Experimentally, unstrained SnO2 (P42/mnm) has a band gap of 3.6 eV (bulk). When rutile SnO2 (P42/mnm) (-2% uniaxial strain along [001]) is calculated with HSE06@PBE, the calculated band-gap energy is 2.86 eV.
When GaSe (R3m) is measured, the band gap is 2.01 eV (295 K, photoluminescence peak). We ran PBEsol0 on γ-GaSe and found that its calculated band-gap energy is 2.06 eV.
Measurements on GaAlO3 (alloy, R-3c) find a band gap of 6.45 eV (film, XPS energy-loss onset). We ran HSE06@PBE on gallium aluminum oxide (GaAlO3) (R3m) (-3% [1-100] uniaxial strain) and found that its calculated band-gap energy is 3.71 eV.
When ordered Sn0.125Si0.375Ge0.5 (P3m1) is calculated with r2SCAN+rVV10, the calculated band-gap energy is 0.00 eV.